At the HSE06+D3(BJ) level, 3R-tantalum disulfide (R3m) shows a computed energy gap of 0.00 eV.
According to HSE06, Lu2BiAsO8 (C2) (biaxially strained by -2.4% in the (001) plane) has a computed energy gap of 3.20 eV.
At the HISS level, MnCo3Ga4 (P4/mmm) (uniaxial strain ε = +1% along [001]) shows a computed energy gap of 0.00 eV.
According to HSE06, SrAuZn2Sn (I4mm) has a computed energy gap of 0.00 eV.
According to PBEsol, K5AuI4 (I4/mmm) has a computed energy gap of 3.04 eV.
At the HSE06 level, YZrSnC (P-3m1) (on the lattice of ScZrSnC) shows a computed energy gap of 0.00 eV.
At the HSE06 level, 3R-MoTe2 (R3m) (at 6 GPa) shows a computed energy gap of 0.83 eV. As measured, MoTe2 (2H, P63/mmc) at ambient pressure has a band gap of 0.88 eV (300 K, infrared measurement at ambient conditions).
According to PBEsol, GdGaO3 (R-3c) (on the lattice of GdAlO3) has a computed energy gap of 3.31 eV.
According to M11-L, Ra2ZrTiO6 (Fm-3m) has a computed energy gap of 2.60 eV.
At the LDA level, CaLa2Te3 (P-3m1) shows a computed energy gap of 0.00 eV.
According to HSE06, Cd2Si2P3Sb (C2) (on the lattice of Cd2Si2P3As) has a computed energy gap of 1.31 eV.
At the HSE06 level, 2H-SiC (P63mc) (+1.5% shear strain between [1-100] and [11-20]) shows a computed energy gap of 3.23 eV. Experimentally, unstrained SiC (2H, P63mc) has a band gap of 3.3 eV.
According to HSE06, Ge3Si5 (P-4m2) has a computed energy gap of 1.06 eV.
According to HSE06, Mg2Cd3S4Se (Imm2) (+1.5% biaxial strain in the (001) plane, other dimensions held) has a computed energy gap of 2.57 eV.
At the B1WC level, GaAl2P2As (I-4m2) shows a computed energy gap of 2.25 eV.
At the PBEsol level, PdCu (P-6m2) shows a computed energy gap of 0.00 eV. Experiment gives PdCu (Pm-3m) a band gap of 0 eV (metallic, no gap).
According to rev-vdW-DF2, Hf2WPd (P4/mmm) has a computed energy gap of 0.00 eV.
At the GFN1-xTB (tight binding) level, Mo3S3Se2Te (Cm) (biaxially strained by +1.5% in the (001) plane) (remark: doubtful: it relaxed to a cell whose proportions differ from the given one's by over 8%) shows a computed energy gap of 0.91 eV.
According to LDA, famatinite-type In3GaAs4 (I-42m) has a computed energy gap of 0.00 eV. Experiment gives In0.75Ga0.25As (alloy, F-43m) a band gap of 0.57 eV (12 K, band-to-band photoluminescence peak).
At the r2SCAN level, Zn5AgSi (P4/mmm) shows a computed energy gap of 0.00 eV.
At the HSE06 level, Pt2IrSi3 (P4/mmm) shows a computed energy gap of 0.00 eV.
According to WC, RaCd2As2 (P-3m1) has a computed energy gap of 0.00 eV.
According to rVV10, WPd4 (I4/m) has a computed energy gap of 0.00 eV.
According to rev-vdW-DF2, Co2Pt8ZnCd (I4/mmm) (at 15 GPa) has a computed energy gap of 0.00 eV.